First-principles data

Calculations on trigonal ordered In0.5Ga0.5N (P3m1, no. 156) (under biaxial strain of +1% in the (10-10) plane) with DFT (PBE) yield a ΔE vs. the undeformed cell of 2.212 meV per atom and an average in-plane normal stress (+ tensile, − compressive) of 2.668 GPa.
Calculations on InGa3Se3S (P3m1) with rev-vdW-DF2 yield a harmonic average of the effective mass of holes over crystal directions of 0.183 m_0.
With DFT (PBE), we obtain for tetragonal AgInW2O8 (I-4, no. 82) an electron effective mass of 0.78 m_0.
Calculations on monoclinic ZrPdSe4 (P2/m, no. 10) (+1.2% strain applied along the [001] axis) with rev-vdW-DF2 yield a density of states within about 0.2 eV of the Fermi energy of 0.296 states/eV per atom, a ΔE vs. the undeformed cell of 0.403 meV per atom and a tension-positive uniaxial stress of 0.600 GPa.
With DFT (LDA), we obtain for tetragonal TlIn (P4/mmm, no. 123) a density of states within about 0.4 eV of the Fermi energy of 0.466 states/eV per atom and an energy per atom referenced to the R-3m atomic arrangement of 1.789 meV per atom.
With DFT (LDA), we obtain for BAlN2 (P-4m2) (-1.5% biaxial strain in the (001) plane) (remark: doubtful) a harmonic average of the effective mass of holes over crystal directions of 0.878 m_0.
Calculations on hexagonal WSi2 (P6/mmm, no. 191) with DFT (r2SCAN) yield an average volume per atom of 13.7 Å3/atom. Experimentally, WSi2 (I4/mmm) has a volume of 13.48 Å³/atom (diffraction).
With DFT (r2SCAN), we obtain for tetragonal ScGaAl2As4 (P4/mmm, no. 123) a ΔHf of -0.49 eV/atom.